Computed values

NaCoVO4 (Cmcm) was studied in PBE+U, where its volume equals 12.4 Å³/atom. InGa4P3Sb2 (Cm) was studied in SevenNet-0 (machine-learned potential), where its volume equals 25.0 Å³/atom. Within DFT (PBE), φ-AgIn2 (I4/mcm) (-0.8% biaxial strain in the (001) plane) is found to have a volume of 23.2 Å³/atom. In the lab, unstrained AgIn2 (I4/mcm) shows a volume of 22.17 Å³/atom (diffraction). Within DFT (PBEsol), CO2 (C2/c) is found to have a volume of 7.7 Å³/atom. As measured, CO2 (Pa-3) has a volume of 14.82 Å³/atom (150 K, diffraction).